formula; symmetry; system; lab value; functional; remark; result
WSSe; -; sheet, +1.6% biaxial strain in its plane; -; DFT-PBEsol; without LO-TO splitting; highest zone-center phonon 412 cm⁻¹
tetragonal GaAlP2; P-4m2; -; -; MACE-MPA-0 (machine-learned potential); -; volume 21 Å³ per atom
BiSbTe3; -; ultrathin sheet, biaxial strain ε∥ = +1.5%; -; r2SCAN+D4; doubtful; ionization energy 5.4 eV
orthorhombic Ba2OBr2; Ibam; -; -; MACE-MPA-0 (machine-learned potential); -; lowest optical phonon at the zone centre (negative if imaginary) 42.28 cm⁻¹
C11b NbSi2; I4/mmm; -; NbSi2 (hexagonal, P6222): density 5.69 g/cm³ (from X-rays); DFT-PBEsol; -; "density 5.705 g/cm³; mean distance to the nearest neighbour 2.669 Å; lattice constant a 3.254 Å; lattice constant c 8.196 Å; mean distance from the Nb site to its 10 nearest neighbours 2.690 Å"
AlBAs2; Cm; -; -; DFT-r2SCAN; -; calculated band gap 1.0 eV
monoclinic CoNi3GeSi3; Pm; -2.4% (001) biaxial strain; -; MACE-MPA-0 (machine-learned potential); -; "energy relative to the unstrained cell 12.00 meV/atom; mean in-plane stress, positive in tension -6.664 GPa"
La2RuAl8; P4/mmm; -; -; DFT-PBEsol; doubtful: it includes the strain energy of another functional's geometry; formation energy -0.4 eV per atom
HfZrSe2Te2; -; ultrathin sheet; -; DFT-PBE; -; "lattice constant a 3.874 Å; lattice constant b 6.709 Å; mean distance to the nearest neighbour 2.754 Å; height between the outermost atoms 3.362 Å"
NbVN2; Pmm2; -; -; DFT-r2SCAN; without LO-TO splitting; highest zone-center phonon 628 cm⁻¹
rhombohedral In2GaAl2P5; R3m; +1% (10-10) biaxial strain; -; DFT-PBEsol; -; volume 23 Å³ per atom
monoclinic MgZn4O5; Cm; -; Zn0.8Mg0.2O (alloy, wurtzite, P63mc): optical gap 3.75 eV (film, 300 K, nominal composition, Mg fraction 0.1725 by EDX, Tauc plot of absorption); DFT-PBE; -; calculated band gap 1.1 eV
tetragonal ZrMnAuIn; P4mm; -; -; DFT-PBE; -; "density of states within about 0.2 eV of the Fermi level 0.759 states/eV per atom; mean Fermi velocity 3.370 10⁵ m/s; spin polarisation near the Fermi level -47.10 %; largest spin moment on one atom 3.259 μB"
cubic Ti2C; -; -1.5% (001) biaxial strain; -; DFT-PBE; -; "density of states within about 0.4 eV of the Fermi level 0.557 states/eV per atom; energy relative to the unstrained cell 3.870 meV/atom; mean in-plane stress, positive in tension -3.059 GPa"
trigonal KMgLaH6; P3m1; in the unit cell of KMgYH6; -; DFT-r2SCAN; -; "mean distance to the nearest neighbour 2.010 Å; mean distance from the La site to its 6 nearest neighbours 2.358 Å"
trigonal SnW2MoS8; P3m1; -; -; r2SCAN+D3(BJ); -; formation energy -0.7 eV per atom
Hf3ZrO8; Pmm2; -0.8% biaxial strain in the (100) plane; -; DFT-PBEsol; -; "longest distance from O to its first shell of neighbours 2.081 Å; strain normal to the (100) plane 0.640 %"
epsilon-Ag3Sn; Pmmn; -2.4% (001) biaxial strain; -; DFT-PBEsol; -; "longest distance from Sn to its first shell of neighbours 3.036 Å; strain normal to the (001) plane 3.345 %"
orthorhombic SrCaNi5Zn5; Cmm2; -; -; DFT (LDA); -; density of states within about 0.4 eV of the Fermi level 0.528 states/eV per atom
Hf2InC MAX phase; -; -; -; WC; -; density of states within about 0.2 eV of the Fermi level 0.245 states/eV per atom
ZrNi5; F-43m; -; -; r2SCAN+rVV10; -; volume 12 Å³ per atom
monoclinic KNaH2S2; Pm; -; -; DFT-r2SCAN; without LO-TO splitting; highest zone-center phonon 2652 cm⁻¹
orthorhombic KCuAgI3; Pmm2; -; -; DFT-PBEsol; -; volume 32 Å³ per atom
cubic Fe5Pt3; Im-3m; -; -; DFT-PBE; -; magnetic moment 2.0 μB per atom
tetragonal InScPI; P4mm; under 1.5 GPa pressure; -; optB88-vdW; -; volume 29 Å³ per atom
monoclinic In2AlBN4; Pm; -; -; DFT-r2SCAN; doubtful; hole mass (harmonic mean over directions) 0.936 m_e
monoclinic FeCo5; Cm; [001]–[010] shear strain: +3.6%; -; DFT-PBEsol; -; "density of states within about 0.2 eV of the Fermi level 0.936 states/eV per atom; spin polarisation near the Fermi level -52.63 %; largest spin moment on one atom 2.401 μB; energy relative to the unstrained cell 3.620 meV/atom; shear stress 3.035 GPa"
tetragonal Na2LaNdO4; I-4m2; -; -; r2SCAN+D4; -; largest spin moment on one atom 2.691 μB
Mo3Mn3IrPt; Pm; +3% biaxial strain in the (001) plane; -; DFT (LDA); -; "longest distance from Mo to its first shell of neighbours 3.005 Å; strain normal to the (001) plane -2.470 %"
PdNi3; C2/m; +1.6% uniaxial strain along [001]; unstrained Ni0.75Pd0.25 (alloy, Fm-3m): saturation moment per atom 0.59 μB; revPBE; -; magnetic moment 0.6 μB per atom
cubic TaTi3; Fm-3m; -; -; DFT-PBE; -; "density 7.750 g/cm³; mean distance to the nearest neighbour 2.827 Å; lattice constant a 6.528 Å; mean distance from the Ti site to its 8 nearest neighbours 2.827 Å"
demicheleite-(Cl) (BiSCl); Pnma; +1% biaxial strain in the (001) plane; -; DFT-r2SCAN; -; hole mass (harmonic mean over directions) 0.828 m_e